Simulation summary

VNiPt2 (Pmmn, No. 59), (211)-oriented surface, NSP calculation by r2SCAN meta-GGA → work function Φ 5.11 eV
Sc2MgTiB4N2 (R-3m, No. 166) by DFT (PBEsol) → electrical resistivity at 300 K 11.0 μΩ·cm
CrTaO4 (P-421m), (100) surface by r2SCAN+U → γ_surf 1.48 J/m2
HgGeTe (P3m1, No. 156) by r2SCAN+rVV10 → ΔEf 0.02 eV atom⁻¹
V2O5 (P4, No. 75), (101)-oriented surface by r2SCAN+rVV10 (remark: may be polar) → γ_surf 0.49 J/m2
SmHfZr4GeNbO16 (P2, No. 3) by r2SCAN meta-GGA → ΔEf -3.32 eV atom⁻¹
La4Ti3O12 (R-3) by r2SCAN meta-GGA → V/N 12.3 Å^3/atom; vs observed: volume = 12.33 Å³/atom (diffraction)
Ag4Au3Zn (P4/mmm, No. 123) by r2SCAN meta-GGA → Fermi velocity (RMS average) 12.12 10⁵ m/s, Drude plasma frequency for E ∥ a 7.46 eV, ωp,b 7.46 eV, intraband plasma frequency for c-axis polarisation 7.63 eV
MgSb2I2 (R3m) by HSE06+D3 → net spin moment 0.00 μB per atom
Cs2HgGeTe4 (C2/c, No. 15) by r2SCAN+rVV10 → bulk modulus B 17 GPa
pyrite-type RuS2 (Pa-3), temperature: 300 by r2SCAN meta-GGA → lattice thermal conductivity along the most conductive direction at 300 K (BTE, r2SCAN) 29.22 W/m-K, mean κ_lat at 300 K with no phonon–isotope scattering (r2SCAN phonon BTE) 31.66 W/m-K, fractional four-phonon contribution to the inverse lifetime of heat-carrying phonons at 300 K from Boltzmann transport theory at the r2SCAN level 2.0 %, phonon MFP at 50% of cumulative κL at 300 K from the Boltzmann transport equation with r2SCAN 102.4 nm, r2SCAN phonon thermal conductivity in the a direction at 300 K from Boltzmann transport theory 29.22 W/m-K, lattice thermal conductivity along the b axis at 300 K (BTE, r2SCAN) 29.22 W/m-K; vs observed: thermal conductivity = 20 W/(m K) (polycrystal, 300 K)
Ba2WO4 (I4/mmm, No. 139) by r2SCAN meta-GGA → ⟨σ_abs⟩/V over the 700–1350 nm band for a small sphere in H₂O 16.2 μm² per μm³, ⟨σ_abs⟩/V over the 400–700 nm band for a small sphere in H₂O 13.1 μm² per μm³